First-principles data

compound & symmetry & system & observed & functional & remark & static relative permittivity \\
\hline
orthorhombic perovskite ZrBaS₃ & - & +3% biaxial strain in the (100) plane, other dimensions held & unstrained ZrBaS3 (distorted perovskite (GdFeO3 type), Pnma): static permittivity 80 (single crystal, impedance spectroscopy) & PBEsol & doubtful & 44.4 \\
GaAl2P3 & P3m1 & - & - & PBEsol & - & 11.2 \\
rhombohedral TiBaO₃ & - & -1.5% uniaxial strain along [0001] & unstrained TiBaO3 (trigonal, R3m): static permittivity 500 (173 to 203 K, approximate, below 1e8 Hz) & RPBE & - & 30.0 \\
Sr₂RbAsI₂ & P6̄m2, #187 & - & - & PBEsol & doubtful & 10.0 \\
SnSiO4 & C2221 & - & - & PBE & - & 5.3 \\
KF & Fm-3m & +2% uniaxial strain along [001] & unstrained KF (Fm-3m): static permittivity 5.11 (4.2 K) & PBEsol & - & 6.4 \\
AlN & - & on the lattice of GaN & unstrained AlN (wurtzite, P63mc): static permittivity 8.5 (approximate) & LDA & - & 9.4 \\
PbF2 & Fm-3m & - & static permittivity 29.3 (cubic, temperature doubtful, printed as about 20 K) & PBEsol & - & 24.5 \\
Cs₂SiF₆ & Fm3̄m, #225 & -1% uniaxial strain along [111] & - & r²SCAN+D3(BJ) & - & 4.6 \\
β-NaS & P63/mmc & - & - & PBEsol & doubtful & 7.9 \\
SnZrBa₂O₆ & Fm3̄m, #225 & +3.6% shear strain between [001] and [110] & - & PBEsol & - & 29.1 \\
InOBr & Pmmn & - & - & PBE+D3(BJ) & - & 8.4 \\
ordered Sc₀.₅Al₀.₅N & R3̄m, #166 & - & - & PBE & - & 33.7 \\
SrKCO₃F & P6̄m2, #187 & +3% uniaxial strain along [0001] & - & PBE+D3(BJ)-ATM & - & 10.4 \\
ordered ScIn₀.₅Ga₀.₅O₃ & R3, #146 & -1.5% uniaxial strain along [1-100] & - & r2SCAN & - & 16.1 \\
2H-GaAgO2 & P63/mmc & - & - & PBE & - & 11.5 \\